Within PET-MAD-S 1.6 (machine-learned potential), cubic In₄AsN₃ [P-43m, #215] is found to have an average volume per atom of 18 Å³ per atom.
Within PBE, orthorhombic SnSiO₄(010) surface [Cmmm, #65] (6.4 Å film) is found to have an E_vac − E_VBM of 7.5 eV.
Within r2SCAN, monoclinic GaAl₂N₃ [Cm, #8] is found to have a lattice parameter a of 11.47 Å, a b-axis length of 3.132 Å and a c of 7.420 Å.
Within r2SCAN, trigonal Si₂CGe(11-20) surface [P3m1, #156] (8.5 Å film) is found to have an E_vac − E_VBM of 4.6 eV.
monoclinic Ga₂Al₂AsSb₃ [Cm, #8] was studied in PBEsol, where its mh* (harmonic average over directions) equals 0.100 mₑ, its G_Hill equals 32.31 GPa, its modulus of elasticity (Hill average) equals 81.45 GPa, its Poisson's ratio νH in the Hill approximation equals 0.260, its hardness (Vickers, empirical estimate) equals 4.879 GPa and its speed of sound (longitudinal, polycrystalline) equals 4.541 km s⁻¹.
A neutral O monovacancy (v(O)) (site 2 of 3) in orthorhombic NbV₃O₈ [Cmmm, #65] (24-atom cell, from the pure elements) was studied in PBEsol, where its defect formation energy equals 4.8 eV.
A neutral Si monovacancy (VSi) (site 2 of 4) in triclinic TiSiC₂ [P1, #1] (48-atom cell) was studied in r2SCAN, where its mean outward displacement of first-shell atoms from the defect site equals 1.280 Å and its greatest distance moved by any host atom equals 1.696 Å.
A neutral Zn monovacancy (VZn) (site 1 of 2) in trigonal MgCdZn₂O₄ [P3m1, #156] (32-atom cell) was studied in PBEsol, where its mean outward displacement of first-shell atoms from the defect site equals 0.172 Å and its greatest distance moved by any host atom equals 0.178 Å.
A neutral Sc antisite on the Al site (ScAl) (site 3 of 4) in trigonal InScAl₄N₆ [P3m1, #156] (36-atom cell) was studied in PBEsol, where its calculated largest spacing between adjacent energy levels near the Fermi level equals 1.743 eV and its calculated gap between the highest occupied and lowest unoccupied levels equals 1.743 eV.
Within PBE, L10-ordered MnGa(101) surface (8.7 Å film) is found to have an electronic density of states near the Fermi level (within about 0.2 eV) of 0.682 states/eV per atom, an electron spin polarization in an energy window around EF of -29.65 % and a largest on-site spin moment of 2.993 μ_B.
A neutral Ni vacancy (site 2 of 3) in Co2PtNi3Si6 [Pm] (24-atom cell) was studied in PBE, where its mean outward displacement of first-shell atoms from the defect site equals -0.035 Å and its greatest distance moved by any host atom equals 0.056 Å.
trigonal InGaNAs(11-20) surface [P3m1, #156] (3.7 Å film) was studied in r2SCAN, where its EA equals 3.4 eV.
Within PBE+rVV10L, a neutral C monovacancy (v(C)) (next to 3 Si and 1 V) in trigonal VWSi₂C₄ [P3m1, #156] (32-atom cell, from the pure elements) (remark: doubtful: it includes the strain energy of another functional's geometry) is found to have a defect formation energy of 1.9 eV.
A 2D sheet of hexagonal gallium telluride (3 layers) was studied in PBE+D3(BJ), where its cleaving energy equals 0.3 J/m^2.
Within PET-OMAD-S (machine-learned potential), SnSi2Ge3 [P3m1] (remark: without LO-TO splitting) is found to have a highest-frequency Γ mode without LO–TO splitting of 381 1/cm.
Within PBEsol, a neutral Ga monovacancy (VGa) (site 2 of 3) in rhombohedral InGa₃O₆ [R3, #146] (40-atom cell) is found to have a largest on-site spin moment of 0.321 μ_B.
Within PBEsol+D3, a 2D sheet of rhombohedral BiSbTe₃ [R3m, #160] (2 layers) is found to have a calculated smallest valence-to-conduction band gap at the same k-point of 0.455 eV.
Within revPBE+D3(BJ), a 2D sheet of tetragonal CuSnO₂ [P4mm, #99] (1 layer) (remark: doubtful) is found to have a workfunction of 4.7 eV.
Within WC, tetragonal Ag₆InSn [P4/mmm, #123] (remark: doubtful: the k-mesh, or the interpolation on it, may be too coarse) is found to have an electronic density of states near the Fermi level (within about 0.4 eV) of 0.261 states/eV per atom.
A 2D sheet of YCBr was studied in rSCAN, where its electronic density of states near the Fermi level (within about 0.4 eV) equals 0.225 states/eV per atom.
Within PBE, the (11-20) surface of LiGaSe2 [R3m] (12.2 Å film) is found to have a mean NN distance of 2.393 Å, a slab thickness d between the centres of the outermost atoms of 11.30 Å and a minimum distance between any two atoms of 2.284 Å.
rock salt cesium chloride [Fm-3m, #225] was studied in r2SCAN+D3(BJ), where its calculated smallest valence-to-conduction band gap at the same k-point equals 5.653 eV. As measured, CsCl (Pm-3m) has a band gap of 8.1 eV.
Within PBE, orthorhombic NbPt₂(010) surface [Immm, #71] (9.9 Å film) (remark: doubtful: it includes the strain energy of another functional's geometry) is found to have a specific surface energy of 2.8 J/m^2.
Within PBEsol, a neutral O monovacancy (VO) in rhombohedral Li₂O (lithium oxide) [R-3m, #166] (under +1.6% of biaxial strain in the (111) plane, 24-atom cell, O-rich) is found to have a defect formation energy of 6.7 eV.
A substitutional Na impurity at the Ca site (NaCa) in trigonal CaCd₂P₂ [P-3m1, #164] (1 in 6) was studied in WC, where its calculated largest spacing between adjacent energy levels near the Fermi level equals 1.016 eV and its calculated gap between the highest occupied and lowest unoccupied levels equals 0.000 eV. When undoped CaCd2P2 (P-3m1) is measured, the band gap is 1.58 eV (powder, photoluminescence).
Within r2SCAN+rVV10, 2H-molybdenum ditelluride is found to have a lattice parameter a of 3.542 Å, a c of 14.19 Å, a density of 7.567 g/cm³, a mean NN distance of 2.721 Å and an average interlayer distance d of 7.093 Å. When it is measured, a = 3.519, c = 13.964 Å (2H, slightly Te-deficient, MoTe2-x with x 0.01 to 0.1) and the density is 7.7 g/cm³.
Within rigid-ion Morse (force field), orthorhombic GeZrO₄(100) surface [Cmmm, #65] (9.9 Å film) is found to have a specific surface energy of 2.3 J/m^2.
Within PBEsol, a neutral Al monovacancy (VAl) (site 1 of 2) in triclinic Ga₂AlAs₃ [P1, #1] (24-atom cell, from the pure elements) is found to have a defect formation energy of 3.5 eV.
Within PBE, monoclinic Ru₃Co₄(100) surface [C2/m, #12] (8.2 Å film) is found to have an electronic density of states near the Fermi level (within about 0.2 eV) of 1.649 states/eV per atom.
Within PBEsol, a neutral native B interstitial (Bᵢ) in tetragonal GaBSb₂ [P-4m2, #115] (32-atom cell) is found to have a calculated gap between the highest occupied and lowest unoccupied levels of 0.000 eV.
trigonal Ga₈Te₄Se₃S [P3m1, #156] was studied in SevenNet-0+D3(BJ) (machine-learned potential), where its formation energy from the elements equals -0.4 eV/atom.
Within PBE, hexagonal Cs₃HBr₂(11-20) surface [P-6m2, #187] (7.3 Å film) is found to have a specific surface energy of 0.1 J/m^2.